| compound | symmetry | system | observed | method | remark | result |
|---|---|---|---|---|---|---|
| purple plague (AuAl2) | Fm-3m | +4.5% shear strain between [001] and [110] | - | DFT-PBEsol | - | reflectance R at λ = 589 nm 24.87 %; RI at 589 nm 2.093; imaginary part of the refractive index at 589 nm 1.256; RI at 193 nm 0.709; imaginary part of the refractive index at 193 nm 1.996 |
| Ag$_4$Al$_3$ | I4mm, #107 | - | - | DFT (r2SCAN) | doubtful | electronic density of states near the Fermi level (within about 0.2 eV) 0.378 states/eV per atom |
| YAgSi | P6$_3$/mmc, #194 | - | - | hybrid DFT (HSE06) | - | calculated band gap E$_g$ 0.00 eV |
| CoPt$_2$Pd$_3$ | R32, #155 | - | - | EAM (force field) | - | softest optical mode frequency at q = 0 (negative if unstable) 82.11 1/cm |
| C$_3$H$_6$N$_8$ | P$\bar{1}$, #2 | - | volume = 8.57 Å³/atom (150 K, diffraction) | rVV10 | - | cell volume per atom 8.5 Å³ per atom |
| CaHF | P-43m | - | - | DFT (r2SCAN) | - | calculated band gap E$_g$ 4.16 eV |
| Zr2Ir2SnAl | P-6m2 | - | - | AM05 | - | cell volume per atom 17.3 Å³ per atom |
| Fe$_4$N$_3$ | I4/mmm, #139 | non-spin-polarized | - | rMS-RPBEl | - | electronic density of states near the Fermi level (within about 0.4 eV) 1.469 states/eV per atom |
| Mn$_5$Ge | R32, #155 | - | - | DFT-PBEsol | not the ground state | electronic density of states near the Fermi level (within about 0.2 eV) 1.443 states/eV per atom; spin polarization near the Fermi level 16.89 %; polycrystalline shear modulus in the Voigt-Reuss-Hill approximation 50.34 GPa; Young's modulus E in the Hill approximation 141.2 GPa; stiffness matrix element C11 344.8 GPa; stiffness matrix element C12 233.9 GPa |
| Ba$_2$SnTe$_5$ | Cm, #8 | - | - | hybrid DFT (HSE06) | doubtful: it includes the strain energy of another functional's geometry | formation energy from the elements -1.04 eV per atom |
| In$_2$O$_3$ (indium oxide) | Cmc2$_1$, #36 | (001) biaxial strain, ε = +1.5% | unstrained In2O3 (cubic, Ia-3): band gap = 2.8 eV (direct) | GW (G0W0@HSE06) | - | calculated band gap E$_g$ 3.38 eV |
| Bi$_2$Se$_2$Te | R3m, #160 | (0001) biaxial strain, ε = +1% | unstrained Bi2Se2Te (R-3m): volume = 29.43 Å³/atom (diffraction) | GFN1-xTB (tight binding) | - | cell volume per atom 27.2 Å³ per atom |